Calculated properties

- CuCrO2 (cuprous chromite) (#166): vdW-DF3-opt2 cell volume per atom 10.7 A^3/atom; vs lab value: volume 10.91 Å³/atom (diffraction)
- RbPSe6 (#29): r2SCANh cell volume per atom 30.6 A^3/atom; vs lab value: volume 28.92 Å³/atom (293 K, diffraction)
- β-sodium tetrahydroborate (#137): optB86b-vdW cell volume per atom 9.0 A^3/atom
- K2B4O7 (P-1): DFT (PBEsol) cell volume per atom 12.0 A^3/atom; vs lab value: volume 11.92 Å³/atom (diffraction)
- sanbornite (barium disilicate): HSEsol cell volume per atom 14.8 A^3/atom; vs lab value: volume 15.05 Å³/atom (diffraction)
- α-sodium thioantimonate: optB88-vdW cell volume per atom 23.2 A^3/atom; vs lab value: volume 23.39 Å³/atom (diffraction)
- IrSn2 (Fm-3m): PBE0 cell volume per atom 21.2 A^3/atom; vs lab value: volume 21.22 Å³/atom (diffraction)
- CsCl-type CsI (Pm-3m): revPBE+D3 cell volume per atom 49.1 A^3/atom; vs lab value: volume 47.62 Å³/atom (diffraction)
- La2Zr2O7 (Fd-3m): revTPSS cell volume per atom 14.4 A^3/atom; vs lab value: volume 14.35 Å³/atom (diffraction)
- rock-salt thorium monosulfide: rev-vdW-DF2 cell volume per atom 23.1 A^3/atom; vs lab value: volume 22.80 Å³/atom (diffraction)
- Tl2Ba2CaCu2O8 (I4/mmm): optB86b-vdW cell volume per atom 14.7 A^3/atom; vs lab value: volume 14.52 Å³/atom (diffraction)
- KV4O10 (Cmcm): vdW-DF-cx cell volume per atom 13.1 A^3/atom; vs lab value: volume 13.26 Å³/atom (diffraction)
- Ba3Er2P4S16 (#60): DFT (PBE) cell volume per atom 25.7 A^3/atom; vs lab value: volume 24.56 Å³/atom (293 K, diffraction)
- CuSCN (Pbca): revPBE cell volume per atom 17.6 A^3/atom; vs lab value: volume 16.53 Å³/atom (diffraction)
- B33 ZrPd: SCAN cell volume per atom 18.9 A^3/atom
- xenotime-type lutetium orthophosphate: PBE+D3 cell volume per atom 11.6 A^3/atom; vs lab value: volume 11.44 Å³/atom (298 K, diffraction)
- B11 TiAu (#129): optB88-vdW cell volume per atom 17.1 A^3/atom; vs lab value: TiAu (Pm-3m): volume 17.23 Å³/atom (diffraction)
- defect chalcopyrite zinc indium telluride: DFT (r2SCAN) cell volume per atom 34.4 A^3/atom
- half-Heusler lithium zinc phosphide: r2SCAN+D4 cell volume per atom 15.3 A^3/atom; vs lab value: volume 16.08 Å³/atom (diffraction)
- Tl3CuNb2Se12 (P21/c): HSEsol cell volume per atom 26.3 A^3/atom; vs lab value: volume 26.09 Å³/atom (175 K, diffraction)
- CrB-type ZrNi: PET-OMATPES (a learned potential that was trained on r2SCAN), at its own relaxed structure and not DFT's cell volume per atom 16.6 A^3/atom; vs lab value: volume 16.65 Å³/atom (diffraction)
- grossite (CA2): PET-OMat (a learned potential that was trained on PBE), at its own relaxed structure and not DFT's cell volume per atom 12.8 A^3/atom; vs lab value: volume 12.40 Å³/atom (diffraction)
- Na2CdGe2S6 (Cc): r2SCAN+rVV10 cell volume per atom 23.7 A^3/atom; vs lab value: volume 23.99 Å³/atom (296 K, diffraction)
- ferberite (FeWO4) (P2/c): r2SCANh cell volume per atom 11.1 A^3/atom; vs lab value: volume 11.66 Å³/atom (diffraction)
- hauerite (manganese disulfide): r2SCAN+rVV10 cell volume per atom 18.2 A^3/atom; vs lab value: volume 18.76 Å³/atom (diffraction)
- C14 LaOs2: vdW-DF3-opt2 cell volume per atom 19.0 A^3/atom; vs lab value: LaOs2 (Fd-3m): volume 19.29 Å³/atom (diffraction)
- K2O2 (potassium peroxide) (#64): BEEF-vdW cell volume per atom 20.3 A^3/atom; vs lab value: volume 19.10 Å³/atom (diffraction)
- AlOCl (aluminum oxide chloride) (#59): vdW-DF2 cell volume per atom 15.8 A^3/atom; vs lab value: volume 16.71 Å³/atom (diffraction)
- MgCu2-type LuAl2: r2SCAN0 cell volume per atom 19.1 A^3/atom
- CoF2 (P42/mnm): rev-vdW-DF2 cell volume per atom 11.7 A^3/atom; vs lab value: volume 11.68 Å³/atom (293 K, diffraction)
- B1 lithium bromide: RPBE cell volume per atom 22.2 A^3/atom; vs lab value: volume 20.81 Å³/atom (diffraction)
- Cs2AgBiBr6 (Fm-3m): PBE+D3 cell volume per atom 36.1 A^3/atom